Computed values

Ti4Sn2CP [P-3m1] (1 + 1 superlattice) was studied in PET-OMat-S (machine-learned potential), where its volume per atom equals 17 Å³ per atom.

cobalt distannide [No. 140] was studied in HSE (remark: doubtful: it includes the strain energy of another functional's geometry), where its E_form equals 0.2 eV/atom.

AgCuIn2 [No. 187] was studied in r²SCAN, where its volume per atom equals 19 Å³ per atom.

MnCoSi [No. 194] was studied in GGA-PBEsol, where its density of states within about 0.4 eV of the Fermi energy equals 0.801 states/eV per atom, its spin polarization near EF equals -18.21 %, its largest on-site spin moment equals 2.125 μB, its magnetocrystalline anisotropy energy (positive for an easy axis) equals -0.032 meV atom⁻¹, its E_MCA/V (easy axis positive) equals -0.465 MJ/m³ and its element-resolved orbital moment for the most magnetic element equals 0.013 μB. As measured, MnCoSi (TiNiSi type, Pnma) has an ordered moment of 2.6 μB (for Mn).

CeCuOS [P4/nmm] was studied in GGA-PBEsol, where its volume per atom equals 15 Å³ per atom. When CeCuOS (P4/nmm) is measured, the volume is 16.06 Å³/atom (diffraction).

Pt3Mg2In [No. 123] was studied in HSE, where its volume per atom equals 16 Å³ per atom.

Within r²SCAN, Sr2LiCuP2 [No. 25] (SL with (m, n) = (2, 2)) is found to have a G_VRH of 39.74 GPa, a VRH Young's modulus of 96.50 GPa, an isotropic Poisson ratio (VRH) of 0.214, a longitudinal sound velocity vl (polycrystalline) of 5.260 km/s, a transverse elastic wave velocity in the polycrystal of 3.173 km/s and a ΘD (elastic) of 375.2 K.

Within HSE, WO3 [P63] is found to have a volume per atom of 12 Å³ per atom. Experimentally, WO3 (P21/c) has a volume of 13.22 Å³/atom (diffraction).

Mg4La6GaSn [No. 65] (SL with (m, n) = (2, 2)) was studied in GGA-PBEsol, where its volume per atom equals 29 Å³ per atom.

Within revPBE0, BaAgSb [No. 194] is found to have a volume per atom of 33 Å³ per atom. In the lab, BaAgSb (P63/mmc) shows a volume of 30.99 Å³/atom (diffraction).

Within GGA-PBEsol, A15 V3Au [No. 223] is found to have a volume per atom of 14 Å³ per atom. Experiment gives V3Au (Pm-3m) a volume of 15.57 Å³/atom (diffraction).

hcp aluminium [No. 194] was studied in PET-MAD-S 1.6 (machine-learned potential), where its G_VRH equals 30.12 GPa, its VRH Young's modulus equals 80.92 GPa, its second-order elastic constant C11 equals 148.2 GPa, its second-order elastic constant C12 equals 75.10 GPa, its second-order elastic constant C13 equals 43.36 GPa and its second-order elastic constant C33 equals 155.7 GPa. When Al (Fm-3m) is measured, the shear modulus is 27 GPa (291 K) and the Young's modulus is 68 GPa.

KTiO3 [No. 12] was studied in HSE (remark: doubtful), where its hole effective mass (harmonic mean over directions) equals 3.219 mₑ.

Mg5Cd5Y2 [No. 47] (SL with (m, n) = (1, 1)) was studied in HSE (remark: doubtful: it includes the strain energy of another functional's geometry), where its E_form equals -0.2 eV/atom.

Within GGA-PBEsol, PtRhCo8 [P4/m] (1 + 1 superlattice) is found to have a density of states within about 0.4 eV of the Fermi energy of 1.242 states/eV per atom, a spin polarization near EF of -45.87 % and a largest on-site spin moment of 1.693 μB.

Zn2Pb2PBi2Sb [No. 1] was studied in GGA-PBEsol, where its volume per atom equals 31 Å³ per atom.

Sc3InSe3S3 [No. 146] (SL with (m, n) = (1, 1)) was studied in AM05, where its calculated electronic band gap equals 1.1 eV.

Sr4CuAuBi2 [No. 123] (SL with (m, n) = (1, 1)) was studied in GGA-PBEsol, where its calculated electronic band gap equals 0.0 eV.

Within GGA-PBEsol, Mo6MgCd [No. 200] (SL with (m, n) = (1, 1)) (remark: doubtful: the average over energy may be far from the value at the Fermi level itself, and can even change the other way) is found to have a density of states within about 0.4 eV of the Fermi energy of 0.622 states/eV per atom.

TaPt3 [No. 187] was studied in HSE, where its volume per atom equals 16 Å³ per atom. As measured, TaPt3 (Pmmn) has a volume of 15.39 Å³/atom (diffraction).

Y3HfO [No. 221] was studied in HSE (remark: doubtful: it includes the strain energy of another functional's geometry), where its E_form equals -1.0 eV/atom.

Within SevenNet-0 (machine-learned potential), YCo2Si [No. 63] is found to have an E_form of -0.6 eV/atom.

Within r²SCAN, Fe6AlGa [Pmmn] (2 + 2 superlattice) is found to have a net spin moment of 1.8 μ_B/atom.

La2TeSO2 [No. 39] (SL with (m, n) = (2, 2)) was studied in SevenNet-l3i5 (machine-learned potential), where its volume per atom equals 22 Å³ per atom.